formula & space group & method & remark & formation energy from the elements [eV per atom] & experiment \\
\hline
Nb2W & I4/mmm & PET-OMat-S (machine-learned potential) & - & -0.01 & - \\
InScAl2O6 & Cm & PBEsol & - & -2.77 & - \\
ordered BaZnSe$_{1.5}$S$_{0.5}$ & Pm, no. 6 & HSE06 & - & -1.49 & - \\
CrB-type AlHf & - & PBEsol & - & -0.41 & formation enthalpy -79.79 kJ/mol, or -0.4135 eV/atom (direct synthesis calorimetry) \\
Pb$_{3}$SnLi$_{2}$Cl$_{10}$ & P1, no. 1 & MACE-MPA-0 (machine-learned potential) & doubtful: it relaxed to a cell whose proportions differ from the given one's by over 8% & -1.38 & - \\
Au$_{2}$Y & I4/mmm, no. 139 & r2SCAN+SOC & doubtful: it includes the strain energy of another functional's geometry & -0.94 & formation enthalpy -253.8 kJ/mol (high-temperature direct synthesis calorimetry) \\
VTaO$_{5}$ & P4/n, no. 85 & HSE06 & - & -2.71 & - \\
CoPt4Ni2Cu & P4mm & PET-OMat-S (machine-learned potential) & - & -0.11 & - \\
AlGa$_{5}$P$_{4}$As$_{2}$ & Cm, no. 8 & PBEsol & - & -0.39 & - \\
Ga$_{3}$Ni$_{4}$Sc$_{4}$Si & P2/m, no. 10 & r2SCAN & - & -0.68 & - \\
Sn$_{2}$Al$_{3}$RhLa$_{3}$ & P$\bar{6}$2m, no. 189 & r2SCAN & - & -0.78 & - \\
BaPbHfZrO6 & Cm & AM05 & doubtful: it includes the strain energy of another functional's geometry & -2.90 & - \\
Ga$_{3}$Y$_{5}$Ge & Cm, no. 8 & N12 & doubtful: it includes the strain energy of another functional's geometry & -0.70 & - \\
AuK$_{2}$Br$_{5}$ & C2/m, no. 12 & HSE06 & - & -1.09 & - \\
Zn$_{4}$Pt$_{2}$Rh & I4/mmm, no. 139 & r2SCAN+SOC & doubtful: it includes the strain energy of another functional's geometry & -0.49 & - \\
Ru$_{3}$Ti$_{5}$ & P4/mmm, no. 123 & HSE06 & doubtful: it includes the strain energy of another functional's geometry & -0.75 & - \\